Calculations on W3Se2Te4 (P3m1) (-0.8% uniaxial strain along [1-100]) with r2SCAN+rVV10 yield a lattice parameter a of 3.438 angstrom, a lattice constant c of 21.56 angstrom, a density of 9.135 g/cm^3, an avg. NN distance rNN of 2.658 angstrom, a shortest bond length from Se to its first coordination sphere of 2.561 angstrom and a maximum first-shell bond length around selenium of 2.569 angstrom.
With MACE-MPA-0 (machine-learned potential), we obtain for KRuO3 (R-3) an isotropic shear modulus μ (Hill approximation) of 22.54 GPa, a Young's modulus (Voigt–Reuss–Hill average) of 60.06 GPa, an elastic stiffness coefficient c11 of 155.3 GPa, an elastic stiffness coefficient c12 of 96.98 GPa, an elastic stiffness coefficient c13 of 29.50 GPa and an elastic stiffness coefficient c33 of 47.67 GPa.
With r2SCAN+D3(BJ), we obtain for YPd2Al (P63/mmc) an average volume per atom of 18.4 Å^3/atom.
With PBEsol, we obtain for BaSiTe3 (C2/m) a lowest ω_opt(Γ) (< 0 if imaginary) of 21.31 cm⁻¹.
With r²SCAN, we obtain for V3NbNi2 (P4/mmm) a calculated band gap of 0.00 eV.
Calculations on TiNi5 (F-43m) with SOGGA yield an average volume per atom of 11.2 Å^3/atom.
With HSE06+D3(BJ), we obtain for HfPt2SSe5 (P3m1) (remark: doubtful: it includes the strain energy of another functional's geometry) an E_f of -0.81 eV atom⁻¹.
With SevenNet-0 (machine-learned potential), we obtain for Ag3SO4F (P-43m) (-2.4% biaxial strain in the (001) plane) an average volume per atom of 14.7 Å^3/atom.
Calculations on a two-dimensional crystal of NbMoS4 (+4% biaxial strain in its plane) with r²SCAN yield a WF of 6.27 eV.
Calculations on ScIr2Ga4 (R-3m) with HSE12s yield a density of states within about 0.2 eV of the Fermi energy of 0.355 states/eV per atom.
With PBEsol, we obtain for BaAg2 (P6/mmm) an E_f of -0.23 eV atom⁻¹.
With HSE06+D3(BJ), we obtain for C4H3N3 (Pc) (at 1.5 GPa) (remark: without LO-TO splitting) a highest optical phonon frequency at Γ of 3305 cm⁻¹.
Calculations on La3AsOS2 (C2/m) with r²SCAN yield a calculated direct band gap of 0.596 eV.
Calculations on LaAgZn2Si (Imm2) with PET-OMAD-S (machine-learned potential) yield an E_f of -0.43 eV atom⁻¹.
With PBEsol, we obtain for RbSc5Te4Se4 (Cm) (+1.2% biaxial strain in the (001) plane) an average volume per atom of 28.2 Å^3/atom.
Calculations on Mg2CuAs2O8 (P-1) with WC yield a magnetic moment of 0.08 μB per atom.
Calculations on TaV2Ni6Mg3 (Cmmm) with r2SCAN+rVV10 yield an average volume per atom of 12.9 Å^3/atom.
Calculations on MoTe2 (C2/m) with SCAN (remark: doubtful: it includes the strain energy of another functional's geometry) yield an E_f of -0.26 eV atom⁻¹. Experiment gives MoTe2 (P21/m) a formation enthalpy of -84 kJ/mol (powder, 298.15 K, quoted from O'Hare and Hope).
With PBEsol, we obtain for HfPtNi2Al4 (R3m) an average volume per atom of 14.5 Å^3/atom.
With SevenNet-0 (machine-learned potential), we obtain for BeZn3Te4 (P-4m2) an E_f of -0.45 eV atom⁻¹.
With optB86b-vdW+U, we obtain for La2NiCdO6 (R3) (R3 order with 43% unlike pairs) a harmonic average of the effective mass of holes over crystal directions of 2.445 m_e.
With r²SCAN, we obtain for Be3CdHg3S7 (R3m) (+0.5% uniaxial strain along [0001]) an effective mass of electrons of 0.15 m_e.
Calculations on ZrCo5NiGe6 (Cmm2) (-2% biaxial strain in the (010) plane) with PBEsol yield an average volume per atom of 12.6 Å^3/atom.
With MACE-MPA-0 (machine-learned potential), we obtain for Sc3O (P6322) a bulk modulus of 97 GPa.